Simulation summary

We ran PET-MAD-S 1.6 (machine-learned potential) on Al2 As4 B1 In1 (Pm) and found that its incompressibility is 73 GPa.

We ran DFT (PBE) on 2H-ZnS (-1.2% biaxial strain parallel to (112̄0)) (remark: without LO-TO splitting) and found that its highest phonon wavenumber at q = 0 (without LO–TO splitting) is 330 cm-1. Experiment gives unstrained ZnS (F-43m) a highest zone-centre phonon of 277.5 cm⁻¹ (16 K, Raman scattering).

When Cu4 Zn1 (P6̄m2) (+5.4% shear, axes [0001] and [112̄0]) is calculated with PET-OMAD-S (machine-learned potential), the strain energy Es is 4.805 meV/atom and the shear stress τ is 2.416 GPa.

We ran DFT (PBEsol) on Ag1 Cs2 S4 Ta1 (Fddd) (uniaxial ε_[100] = +3%, ε⊥ = 0) (remark: doubtful) and found that its me* is 2.66 m_0.

We ran DFT (r2SCAN) on TaVO5 (Pm) (at 3 GPa) and found that its volume is 12.0 Å3/atom. Measurements on TaVO5 (Pnma) at ambient pressure find a volume of 16.19 Å³/atom (diffraction).

When Mo1 Si4 Zr1 (Cmme) is calculated with DFT (r2SCAN), the formation energy from the elements is -0.34 eV per atom.

We ran EAM (force field) on Co2 Cu2 Ni3 (R3m) (-1% biaxial strain parallel to (0001)) and found that its volume is 11.1 Å3/atom.

When ordered HfSSe₀.₅Te₀.₅ (P3m1) (at the lattice parameters of Mo₂S₂SeTe) is calculated with r2SCAN+D3(BJ), the mean nearest-neighbour (NN) spacing is 2.555 Å and the mean Hf-site bond distance (CN = 6) is 2.607 Å.

We ran DFT (PBE) on ordered Sn₀.₂₅Si₀.₇₅O₂ (C2) and found that its calculated minimum direct band gap is 3.445 eV.

When ordered MoS₁.₂₅Se₀.₂₅Te₀.₅ (Cm) (-0.75% biaxial strain parallel to (100)) is calculated with rev-vdW-DF2, the volume is 20.0 Å3/atom.

We ran DFT (PBEsol) on Ta1 Ti1 (Cmmm) and found that its mean density of states in a window of roughly ±0.2 eV centred on EF is 1.739 states/eV per atom and its average band velocity magnitude at EF is 3.610 10⁵ m/s.

We ran PBE+D3(BJ) on tetradymite-type Sb₂SeTe₂ (+2% biaxial strain parallel to (0001)) and found that its strain energy Es is 5.522 meV/atom and its half-trace of the in-plane stress tensor (compression negative) is 1.469 GPa.

We ran DFT (PBE) on Al2 Mo1 Ti1 (P4/mmm) and found that its ρλ along the c-axis is 10.13 10⁻¹⁶ Ω m².

We ran MACE-MPA-0 (machine-learned potential) on Al2 Hf1 O6 Sn1 (R3) and found that its lowest zone-centre optic mode frequency (negative when imaginary) is 102.6 cm-1.

When MnPtAgGe (F-43m) (on the lattice of MnCoAgGe) is calculated with DFT (PBE), the mean density of states in a window of roughly ±0.2 eV centred on EF is 0.326 states/eV per atom, the average band velocity magnitude at EF is 5.653 10⁵ m/s, the spin polarisation near the Fermi level is 28.99 % and the largest local spin magnetic moment μ_spin is 3.869 μ_B.

We ran DFT (PBE) on BaMnCu9As4 (C2/m) and found that its largest local spin magnetic moment μ_spin is 3.550 μ_B.

When ordered InTe₀.₅Se₀.₅ (Cm) is calculated with PBE0@PBE, the calculated band-gap energy is 1.29 eV.

We ran DFT-LDA on Al1 As6 B5 (P6̄m2) and found that its calculated minimum direct band gap is 0.591 eV.

We ran LAK on β-Ge₃N₄ and found that its me* is 0.26 m_0.

We ran MACE-MPA-0 (machine-learned potential) on Pt5Ge2Si3 (C2/m) and found that its lowest zone-centre optic mode frequency (negative when imaginary) is -40.78 cm-1.

When ordered WS₀.₇₅Se₁.₂₅ (Pm) (+1.2% shear, axes [010] and [001]) is calculated with PBE+D3(BJ), the mean nearest-neighbour (NN) spacing is 2.460 Å, the shortest S–neighbor distance in the first coordination shell is 2.404 Å and the maximum first-shell S–neighbour separation r_max is 2.417 Å.

We ran MACE-MPA-0+D3(BJ) (machine-learned potential) on Al3As2Sb (Pm) (remark: without LO-TO splitting) and found that its highest phonon wavenumber at q = 0 (without LO–TO splitting) is 353 cm-1.

We ran DFT (PBE) on Ba1 Nb3 O9 Sr2 (P4/mmm) (+1.6% biaxial strain parallel to (110)) (remark: doubtful) and found that its strain energy Es is 6.046 meV/atom.

We ran HSE06@PBE on a freestanding sheet of Bi1 Sb1 Se1 Te2 (uniaxial Δa/a0 = +3% at fixed transverse dimensions, with a the shortest lattice vector) and found that its conduction band minimum below the vacuum level is 4.46 eV.

We ran DFT (PBEsol) on Bi2 Mn1 Sr1 (P4/nmm) and found that its net magnetization is 0.00 Bohr magnetons per atom.

We ran GW (G0W0@PBE) on rock-salt CaTe (Fm-3m) and found that its calculated band-gap energy is 2.97 eV. Experiment gives it an optical gap of 4.1 eV.

When nickeline (NiAs) (P6₃/mmc) (P = 10 GPa) is calculated with DFT (PBE), the calculated band-gap energy is 0.00 eV. As measured, NiAs (niccolite, P63/mmc) at ambient pressure has a band gap of 0 eV (metallic, no gap).

When Ni1 Pt1 (R3̄m) is calculated with DFT (PBEsol), the mean density of states in a window of roughly ±0.2 eV centred on EF is 1.459 states/eV per atom, the average band velocity magnitude at EF is 3.389 10⁵ m/s, the spin polarisation near the Fermi level is -67.08 % and the largest local spin magnetic moment μ_spin is 0.825 μ_B. As measured, Ni0.5Pt0.5 (alloy, Fm-3m) has an ordered moment of 0.28 μB (for Ni, magnetic diffuse neutron scattering).

We ran SevenNet-0 (machine-learned potential) on C6 Pb1 Si3 (R3m) (remark: doubtful: it includes the strain energy of another functional's geometry) and found that its formation energy from the elements is 1.00 eV per atom.

We ran CHGNet 0.3.0 (machine-learned potential) on Cd2 In1 O2 Sb1 (I4/mmm) (P = 7.5 GPa) and found that its volume is 18.0 Å3/atom.

We ran hybrid DFT (HSE06) on R-Nb2O5 (C2/m) and found that its calculated band-gap energy is 3.82 eV. Experimentally, Nb2O5 (amorphous) has a band gap of 3.4 eV.

When ordered Ga₀.₅Al₀.₅N (P3m1) (+3% biaxial strain parallel to (0001)) is calculated with DFT (PBEsol), the length of lattice vector a is 3.241 Å, the c lattice constant is 5.016 Å, the D_calc is 4.540 g/cm^3, the mean nearest-neighbour (NN) spacing is 1.931 Å, the shortest Ga–neighbor distance in the first coordination shell is 1.968 Å and the maximum first-shell Ga–neighbour separation r_max is 1.968 Å.